Computed values

- TaS$_{2}$ [R$\bar{3}$m], 2D sheet, 1 layer thick: PBE+D3(BJ) work function 5.05 eV [experiment: TaS2 (P63/mmc): work function = 5.6 eV]
- ZrNb$_{2}$CN$_{2}$ [I4/mmm], (001) slab, 20.0 Å thick layer: DFT (PBEsol) work function 3.02 eV
- NbTaC$_{2}$ [P4/mmm], (110) slab, 6.7 Å thick layer: DFT (PBEsol) work function 3.57 eV
- PtNiSi [F-43m], (110) surface, 7.7 Å film: DFT-LDA work function 5.15 eV